At the GGA-PBE level, LiCo<sub>6</sub>Bi<sub>4</sub> (P-6m2) shows a spin polarisation near the Fermi level of -34.83 % and a largest spin moment on one atom of 1.201 μB.
At the GGA-PBEsol level, Gd2Au2GaAs (P-6m2) (remark: doubtful) shows a spin polarisation near the Fermi level of 16.43 %.
According to GGA-PBEsol, CeAuSn (P6<sub>3</sub>mc) (+1% uniaxial strain along [0001]) has a spin polarisation near the Fermi level of 93.29 %, a largest spin moment on one atom of 0.862 μB, an energy relative to the unstrained cell of 0.507 meV/atom and a uniaxial stress, positive in tension of 0.570 GPa.
According to GGA-PBEsol, a sheet of VPBr (+1% biaxial strain in its plane) (remark: doubtful) has a spin polarisation near the Fermi level of -14.57 %.
According to GGA-PBEsol, Ba<sub>3</sub>TaTi<sub>2</sub>O<sub>9</sub> (P4/mmm) (remark: doubtful) has a spin polarisation near the Fermi level of 8.00 %.
According to GGA-PBE, Fe<sub>2</sub>Co<sub>2</sub>N (P4/mmm) (at 10 GPa) (remark: doubtful) has a spin polarisation near the Fermi level of -39.04 %.
According to GGA-PBEsol, LiFe<sub>6</sub>SnGe<sub>3</sub> (R3m) (-0.8% biaxial strain in the (0001) plane) (remark: doubtful) has a spin polarisation near the Fermi level of -51.30 %.
According to GGA-PBE, Mn2PAs (Pmn21) has a spin polarisation near the Fermi level of -52.14 % and a largest spin moment on one atom of 1.618 μB.
According to LDA, cubic SrVO<sub>3</sub> (Pm-3m) (-1.5% biaxial strain in the (110) plane) (remark: doubtful) has a spin polarisation near the Fermi level of 6.64 % and a largest spin moment on one atom of 0.181 μB.
According to GGA-PBE, Sr<sub>2</sub>RuBiO<sub>6</sub> (P4/mmm) (on the lattice of Sr2RuNbO6) (remark: doubtful) has a spin polarisation near the Fermi level of -55.41 %.
At the GGA-PBEsol level, Li<sub>2</sub>FeNiO<sub>4</sub> (I-4m2) shows a spin polarisation near the Fermi level of -48.44 % and a largest spin moment on one atom of 2.759 μB.
According to WC, KLaCr2O6 (P4/mmm) (remark: doubtful) has a spin polarisation near the Fermi level of 99.92 %.
At the r2SCAN+rVV10 level, Sr<sub>2</sub>ZrRuO<sub>6</sub> (I4/m) shows a spin polarisation near the Fermi level of -100 % and a largest spin moment on one atom of 1.462 μB.
At the GGA-PBEsol level, CoNi<sub>4</sub>Cu<sub>5</sub> (P-6m2) (at 20 GPa) shows a spin polarisation near the Fermi level of -23.89 %.
According to GGA-PBEsol, Fe<sub>2</sub>Co<sub>2</sub>Ni (R3m) (-1.5% uniaxial strain along [11-20]) has a spin polarisation near the Fermi level of -33.83 %, a largest spin moment on one atom of 2.334 μB, an energy relative to the unstrained cell of 0.972 meV/atom and a uniaxial stress, positive in tension of -2.166 GPa.
According to GGA-PBE, 2H-AgNiO<sub>2</sub> (P6<sub>3</sub>/mmc) (remark: doubtful) has a spin polarisation near the Fermi level of 76.71 %.
According to GGA-PBEsol, PbRu<sub>2</sub>SnO<sub>6</sub> (P4/mmm) has a spin polarisation near the Fermi level of -4.40 %.
According to GGA-PBEsol, LaPrZn<sub>6</sub>Si<sub>4</sub> (P6/mmm) (-2.4% biaxial strain in the (0001) plane) has a spin polarisation near the Fermi level of 47.44 %, a largest spin moment on one atom of 2.053 μB and a mean in-plane stress, positive in tension of -2.979 GPa.
At the GGA-PBEsol level, post-perovskite CaIrO<sub>3</sub> (at 8 GPa) shows a spin polarisation near the Fermi level of -8.95 %.
At the LDA level, WVN<sub>2</sub> (P4/mmm) (remark: doubtful) shows a spin polarisation near the Fermi level of 4.99 % and a largest spin moment on one atom of 0.191 μB.
At the r²SCAN level, GdFe<sub>2</sub>Ge<sub>2</sub> (I4/mmm) (remark: doubtful) shows a spin polarisation near the Fermi level of -46.56 %.
According to GGA-PBE, the lanthanum iron chromium oxide LaFeCrO4 (R3m) has a spin polarisation near the Fermi level of -30.83 % and a largest spin moment on one atom of 3.766 μB.
According to GGA-PBE, Mn6AlGaC2 (Fm-3m) has a spin polarisation near the Fermi level of -38.47 % and a largest spin moment on one atom of 1.336 μB.
According to GGA-PBE, Mn2Co2N (Cmmm) (remark: doubtful) has a spin polarisation near the Fermi level of 25.98 %.
According to GGA-PBEsol, Co<sub>2</sub>FeAl (Cmmm) (Cmmm order with 50% unlike pairs) has a spin polarisation near the Fermi level of -1.56 % and a largest spin moment on one atom of 2.774 μB. In experiments on CoFe0.5Al0.5 (Pm-3m), the ordered moment is 2.68 μB (film, 10 nm, for Fe, 300 K, XMCD sum rules).
According to PBE+D3(BJ), GeSn<sub>2</sub>Cu<sub>3</sub>O<sub>6</sub> (Pmm2) (at 6 GPa) has a spin polarisation near the Fermi level of -22.63 %.
According to GGA-PBEsol, Ti<sub>3</sub>VO<sub>6</sub> (R3) (remark: doubtful: the average over energy may be far from the value at the Fermi level itself, and can even change the other way) has a spin polarisation near the Fermi level of -42.86 %.
At the GGA-PBE level, MnFePd<sub>6</sub> (Fm-3m) (-1.5% biaxial strain in the (001) plane) (remark: doubtful) shows a spin polarisation near the Fermi level of -25.75 %.
According to GGA-PBE, Ba<sub>2</sub>CeMoS<sub>6</sub> (P4/mmm) has a spin polarisation near the Fermi level of 42.83 % and a largest spin moment on one atom of 0.882 μB.
At the GGA-PBEsol level, Fe<sub>3</sub>NiN (Pm-3m) (+0.75% uniaxial strain along [110]) shows a spin polarisation near the Fermi level of -45.72 %, a largest spin moment on one atom of 2.283 μB, an energy relative to the unstrained cell of 0.244 meV/atom and a uniaxial stress, positive in tension of 1.539 GPa.
According to r²SCAN, Li<sub>3</sub>Os<sub>3</sub>PdO<sub>8</sub> (R-3m) has a spin polarisation near the Fermi level of -87.05 % and a largest spin moment on one atom of 1.149 μB.
At the PW91 level, Co2CuAg (P3m1) (remark: doubtful) shows a spin polarisation near the Fermi level of -47.23 %.